Computed values

Ti3SiO8 in C222 / PET-MAD-S 1.6 (machine-learned potential) / volume: 10.6 Å³/atom
Ag2CuAl2 in Immm / EAM (force field) (remark: doubtful: it relaxed to a cell whose proportions differ from the given one's by over 8%) / volume: 15.9 Å³/atom
TaMo2 in Cmcm / MACE-MPA-0 (machine-learned potential) / volume: 16.4 Å³/atom
fcc Pt / optB88-vdW / volume: 15.8 Å³/atom [experiment: volume 15.09 Å³/atom (diffraction)]